Calculated properties

open-framework Si (Si24) in Cmcm, no. 63, at 8 GPa by GW (G0W0 from PBE) -> computed VBM–CBM gap 0.88 eV; vs experimental value: Si (Cmcm) at ambient pressure: band gap = 1.29 eV (powder, optical absorption edge)
Mg2ZrTiS6 in R3, no. 146 by PBE -> lowest Γ-point phonon frequency excluding acoustic modes (imaginary reported as negative) 90.40 1/cm, mean electronic dielectric constant ε∞ 9.805, polarization-averaged long-wavelength refractive index 3.131
K2Zn6O7 in P42/mnm, -0.75% biaxial strain in the (100) plane by r2SCAN -> total energy per atom referenced to zero strain -0.695 meV per atom, direction-averaged in-plane stress σip (positive for tension) -1.072 GPa
LaCrO2S in P4/mmm, no. 123 by PBE (remark: not the ground state) -> mean density of states in a window of roughly ±0.2 eV centred on EF 0.357 states/eV per atom, spin polarisation in the vicinity of the Fermi level 91.90 %
Fe3NiB2 in Cmcm, no. 63 by WC -> magnetization M 0.95 μB per atom
Ba2PbSnO6 in P4/mmm, no. 123 by r2SCAN -> cell volume per atom 15.0 Å3/atom
Te6O11Br2 in Cmcm, no. 63, strained +4.5% in shear between [001] and [010] by PBE+D3(BJ) -> computed VBM–CBM gap 2.63 eV
rutile VO2, magnetic moments reversed on every other (110) plane by LDA+U -> largest atomic spin magnetic moment 1.039 μ_B
Ba2SnTiO6 in P4/mmm, no. 123 by LDA (VWN) -> computed VBM–CBM gap 1.58 eV
Zn3SeTe2 in P3m1 by Stillinger-Weber (force field) -> elastic tensor component C44 25.24 GPa, Poisson's ratio from the Hill-averaged bulk and shear moduli 0.321, polycrystalline longitudinal sound velocity 4.401 km s⁻¹, polycrystalline transverse sound velocity 2.261 km s⁻¹, Debye temperature derived from elastic moduli 252.9 K
CaPbV2O6 in Amm2 by PBE+U -> largest atomic spin magnetic moment 1.010 μ_B
ordered GeS0.5Se0.5, two-dimensional structure, in-plane εxx = εyy = +2.4% by PBE -> electron affinity 3.47 eV